compound & symmetry & system & theory & remark & result & measured \\
\hline
YNi₁₂ & I4/mmm & - & r²SCAN & - & net magnetization 0.54 μB per atom & - \\
MnPtBe & Cmcm & - & r²SCAN & - & theoretical density 11.60 g/cm3; E_compound − E_competing phases -8 meV atom⁻¹; energy of cohesion 4.88 eV per atom; D(E_F) 0.33 per eV per atom & - \\
ZrTiN₂I₂ & Pmmn & non-spin-polarized & r2SCAN+rVV10 & - & average volume per atom 22.5 A^3/atom & - \\
KMn₄Sb₃ & P4/mmm & transition: Néel & r2SCAN linear response, Monte Carlo & - & linear-response Néel temperature T_N 267 K & - \\
Cu₂CdHfSe₄ & I-42m & - & r²SCAN & - & theoretical density 6.26 g/cm3; E_compound − E_competing phases 104 meV atom⁻¹; energy of cohesion 3.90 eV per atom & - \\
ThOF₂ & P2₁/m & - & r²SCAN & - & theoretical density 7.58 g/cm3; E_compound − E_competing phases 48 meV atom⁻¹; energy of cohesion 6.91 eV per atom & ThOF2 (phase not stated): density 9.1 g/cm³ \\
Na₂PbI₄ & C2/m & - & r2SCAN+rVV10 & - & average volume per atom 37.7 A^3/atom & - \\
LiCoO₂ & I-42d & - & r2SCAN+U & - & net magnetization 0.00 μB per atom & - \\
MgCdO₂ & R-3m & - & r2SCANh & - & computed energy band gap 2.90 eV & - \\
Mg₄CdZnN₄ & P4/mmm & - & r²SCAN & - & formation energy -0.59 eV per atom & - \\
WI₃ & P6₃/mcm & - & r2SCAN+U+rVV10 & - & maximum local moment m_max 2.21 μB; magnetisation μ_0M 0.00 T; E(lowest non-FM order) − E(FM) -156 meV per magnetic atom & - \\
RbLiOs₂O₆ & P-31m & - & r²SCAN & - & theoretical density 6.05 g/cm3; energy of cohesion 5.00 eV per atom & - \\
KCuF₄ & Cmcm & - & r²SCAN & - & theoretical density 3.44 g/cm3; E_compound − E_competing phases -17 meV atom⁻¹; energy of cohesion 3.58 eV per atom & - \\
half-Heusler YNiBi & F-43m & - & r²SCAN & - & G 55 GPa; Young's modulus (Y) 136 GPa & - \\
UBiPo & I4/mmm & - & r2SCAN+rVV10 & - & average volume per atom 31.9 A^3/atom & - \\
BeB₂S₄ & P-42m & - & HSEsol & - & net magnetization 0.00 μB per atom & - \\
quadruple perovskite NaCu₃Ru₄O₁₂ & - & - & PBE & - & formation energy -0.92 eV per atom & - \\
α-NaFeO2-type KBiS₂ & - & - & HSEsol & - & formation energy -0.85 eV per atom & - \\
NaBaBO₃ & C2/m & - & PBE0 & - & average volume per atom 13.6 A^3/atom & volume 13.52 Å³/atom (296 K, diffraction) \\
Ca₂PbF₆ & P-6 & - & r2SCAN, harmonic & - & r2SCAN-calculated lowest optical vibrational frequency at Γ (minus sign for imaginary modes) 42 cm-1; highest zone-centre mode frequency from r²SCAN, neglecting LO–TO splitting 409 cm-1; lowest cell-doubling phonon frequency (r2SCAN, negative if imaginary) 30 cm-1; largest imaginary phonon frequency (r2SCAN, given as negative, 0 if none) 0 cm-1; maximum phonon wavenumber at the r2SCAN level 448 cm-1; average phonon frequency (r2SCAN) 219 cm-1 & - \\
KMnAlH₇ & Cmme & - & PBE & - & theoretical density 2.33 g/cm3; E_compound − E_competing phases 50 meV atom⁻¹; energy of cohesion 2.49 eV per atom & - \\
VFe₂Co₃H₃ & P31m & - & r²SCAN & - & formation energy 0.01 eV per atom & - \\
Nb(BF4)F4 & Pmmn & - & r²SCAN & - & formation energy -3.17 eV per atom & - \\
MgNi2 & Fd-3m & - & r²SCAN & the magnetic order is undecided & net magnetization 0.19 μB per atom & - \\